formula	space group	expt.	method	formation enthalpy [eV atom⁻¹]
LaBiOSe2	P4/nmm	-	r²SCAN+rVV10	-1.94
Sr4Ca2Se3Cl6	P31m	-	r²SCAN+rVV10	-2.64
Na3POS3	R3m	-	r2SCAN meta-GGA	-1.38
Be2P2O7	Pmn21	-	r2SCAN meta-GGA	-2.62
Pb3Te4	R-3m	-	r²SCAN+rVV10	-0.29
SrGa2S4	Cccm	-	r2SCAN meta-GGA	-1.36
Ba2In2O5	Ima2	-	r2SCAN meta-GGA	-2.32
matlockite-type CaHBr	-	-	r2SCAN meta-GGA	-1.53
SmNi2Ge2	I4/mmm	-	r2SCAN meta-GGA	-0.73
Li5O2(OH)	Cm	-	r2SCAN meta-GGA	-1.84
rock-salt CaS	Fm-3m	formation enthalpy = -480 kJ/mol, or -2.5 eV/atom (298 K)	r2SCAN meta-GGA	-2.46
SrAl2S4	I422	-	r2SCAN meta-GGA	-1.68